DFT results

[GGA-PBEsol] L12 Fe3Ga [Pm-3m], -0.75% uniaxial strain along [111]: mean density of states in a window of roughly ±0.2 eV centred on EF = 0.563 states/eV per atom, average Fermi velocity = 2.661 10⁵ m/s, spin polarization near the Fermi level = -2.90 %, maximum atom-resolved spin moment = 2.300 μ_B, E_strain = 0.761 meV per atom, uniaxial stress (tension positive) = -2.470 GPa; vs observed: unstrained Fe3Ga (Fm-3m): ordered moment = 2.5 μB (for Fe)
[r²SCAN] hexagonal TaNbC2 [P-6m2]: V/N = 11.2 Å3/atom
[r2SCAN+D3(BJ)] WSnS4 [Cm]: theoretical band gap Eg = 0.00 eV
[PET-OMat-S (machine-learned potential)] CoRhAs2 [Pmn21]: B0 = 148 GPa
[r2SCAN+rVV10] rhombohedral Ge5Te6 [R-3m]: E_form = -0.04 eV per atom
[r2SCAN+D3(BJ)] SiBiTe3 [R-3]: me* = 0.15 m_0
[BEEF-vdW] tetragonal WAl [I4_1/amd] (remark: doubtful: it includes the strain energy of another functional's geometry): E_form = 0.35 eV per atom
[PBEsol+DMFT] tetragonal RbMnSb [P4/nmm]: theoretical band gap Eg = 0.79 eV